MnMg5S6 (C2/m, No. 12), V_Mg⁰ (site 2 of 3), supercell size: 36 atoms by SCAN+rVV10 -> net spin magnetisation per cell 13 Bohr magnetons, max. atomic spin moment ms 4.429 Bohr magnetons
Ag4AuPd (C2/m, No. 12), (010) surface, 4.1 Å thick film by LDA -> work function Φ 4.95 eV
CsSn2Br5 (Fmmm) by PBEsol+D3(BJ) -> theoretical widest DOS gap near the Fermi level EF 2.310 eV, theoretical energy separation between the highest filled and lowest empty states 2.310 eV [experiment: CsSn2Br5 (I4/mcm): optical gap 3.3 eV (powder, diffuse reflectance)]
Cu2ScCaGe2 (P-3m1, No. 164), V_Sc⁰, 24-atom cell, chemical potentials of the pure elements by PBEsol -> formation energy 2.92 eV
ordered In0.5Ga0.5N (Pmc21, No. 26), (100) surface, 8.3 Å thick film by HSE06 -> ionization potential (IP) 5.92 eV
Ba5InSi2 (Fmmm), Cd substituting for In, 1 in 4 by HSE06 -> substitution energy E_sub 0.49 eV
ordered In3Se3.5S0.5 (R-3m, No. 166), middle dopant pair by LDA (remark: doubtful: it includes the strain energy of another functional's geometry) -> pairwise interaction energy ΔE_int (positive = repulsive) -0.029 eV
Sr5Pt2Sn (Fmmm), Zn substituting for Pt, 1 in 8 by r2SCAN -> cell length a 11.66 Å, unit-cell edge length b 11.77 Å, length of lattice vector c 15.45 Å, ⟨dNN⟩ at the dopant site 2.532 Å, relative variation of the volume per atom 1.251 %